Calculated properties

Q: What does r2SCAN+D3(BJ) give for hexagonal GeS2 [P63mc, no. 186]?
A: The V/N is 20 Å³/atom.
Measurements on GeS2 (I-42d) find a volume of 22.88 Å³/atom (diffraction).

Q: What does HSE12s give for monoclinic Na2N2Cl [C2/m, no. 12]?
A: The electronic density of states near the Fermi level (within about 0.4 eV) is 0.289 states/eV per atom.

Q: What does r2SCAN give for orthorhombic ordered Sc0.5In0.5N [Pmn21, no. 31]?
A: The conduction-band effective mass is 0.35 m₀.

Task: estimate the PBEsol result for α-SnS (+1% biaxial strain parallel to (100)) (remark: doubtful: it relaxed to a cell whose proportions differ from the given one's by over 8%).
Answer: V/N 24 Å³/atom
Experimentally, unstrained SnS (Pnma) has a volume of 24.19 Å³/atom (diffraction).

Q: What does HSE06 give for rhombohedral Sn4NiIr [R-3m, no. 166] (remark: without LO-TO splitting)?
A: The highest-frequency Γ mode without LO–TO splitting is 183 1/cm.

Q: What does mBEEF give for rhombohedral HfLa2MgO6 [R3, no. 146]?
A: The E_f is -3.7 eV per atom.

Q: What does r2SCAN+rVV10 give for orthorhombic RhCo4Ta3 [Cmmm, no. 65]?
A: The V/N is 13 Å³/atom.

Q: What does HSE06+D3(BJ) give for monoclinic In2BiSbTe6 [Pm, no. 6] ((001) biaxial strain, ε_∥ = +3%, ε_⊥ = 0)?
A: The computed direct band gap is 0.845 eV.

Q: What does PBEsol give for rhombohedral PtCoBr6 [R-3, no. 148]?
A: The C44 is 29.18 GPa, the maximum local spin moment is 2.177 μB, the Voigt-Reuss-Hill Poisson ratio ν_VRH is 0.244, the longitudinal acoustic velocity (polycrystalline average) is 3.212 km/s, the v_t (polycrystal) is 1.869 km/s and the elastic Debye temperature θ_D is 215.2 K.

Q: What does r2SCAN give for trigonal Ag2SrSe2 [P-3m1, no. 164]?
A: The lattice parameter along the a axis is 4.442 Å, the unit-cell edge length c is 7.274 Å, the density is 6.163 g/cm³ and the average nearest-neighbour interatomic distance is 2.817 Å.

Task: estimate the AM05 result for triclinic ZrTa4 [P-1, no. 2].
Answer: electronic density of states near the Fermi level (within about 0.4 eV) 1.378 states/eV per atom

Q: What does PBEsol give for tetragonal TaTi2LuO8 [I-4m2, no. 119]?
A: The arithmetic mean of the Voigt and Reuss shear moduli is 61.31 GPa, the polycrystalline Young's modulus (Hill) is 166.9 GPa, the C11 is 341.0 GPa, the C12 is 103.8 GPa and the C13 is 131.8 GPa.

Q: What does BEEF-vdW give for tetragonal Sc2Rb2F4Br3Cl [I4mm, no. 107]?
A: The ΔE_mix vs. P4/mmm RbScF2Cl2 and P4/mmm RbScF2Br2 is 1.838 meV/atom.

Task: estimate the r2SCAN+SOC result for cubic Co3TiB [Pm-3m, no. 221] (lattice parameters set to ZrCo3B values) (remark: doubtful).
Answer: electronic density of states near the Fermi level (within about 0.2 eV) 0.585 states/eV per atom, maximum local spin moment 1.275 μB and maximum absolute local orbital moment 0.044 μB

Task: estimate the PBEsol result for BAl2PAs2 [Immm].
Answer: V/N 16 Å³/atom

Q: What does optB88-vdW give for trigonal Zn3N2 [P-3m1, no. 164]?
A: The electronic density of states near the Fermi level (within about 0.2 eV) is 0.039 states/eV per atom.

Q: What does AM05 give for cubic Cu2Sb [Fm-3m, no. 225] (remark: doubtful: it includes the strain energy of another functional's geometry)?
A: The E_f is 0.2 eV per atom.
Experimentally, Cu2Sb (γ, P4/nmm) has a formation enthalpy of -12.6 kJ/mol, or -0.0435 eV/atom.

Task: estimate the PBEsol result for rhombohedral HfPd3Se5 [R3, no. 146].
Answer: density 8.696 g/cm³, average nearest-neighbour interatomic distance 2.503 Å, lattice parameter along the a axis 6.580 Å, unit-cell edge length c 13.63 Å and average distance from the Hf site to its 3 nearest neighbors 2.606 Å

Task: estimate the DD-r2SCANH result for monoclinic Ag3Cs2H5 [C2/m, no. 12].
Answer: computed bandgap energy 2.6 eV

Task: estimate the HSE06 result for MgLa2InN [P4/mmm].
Answer: E_f -0.8 eV per atom

Task: estimate the LDA result for orthorhombic ZnRh2Ca2 [Immm, no. 71].
Answer: electronic density of states near the Fermi level (within about 0.2 eV) 0.598 states/eV per atom

Task: estimate the optPBE-vdW result for trigonal SbS [P-3m1, no. 164] (remark: without LO-TO splitting).
Answer: highest-frequency Γ mode without LO–TO splitting 264 1/cm

Task: estimate the BLYP result for MnGeO3 ilmenite.
Answer: maximum local spin moment 4.465 μB
When it is measured, the ordered moment is 4.6 μB (for Mn, 4.2 K, time-of-flight neutron powder diffraction).

Q: What does PBEsol give for Sc9Hf2Zr [Immm] (-2.25% uniaxial strain along [010], other dimensions held) (remark: without LO-TO splitting)?
A: The highest-frequency Γ mode without LO–TO splitting is 214 1/cm.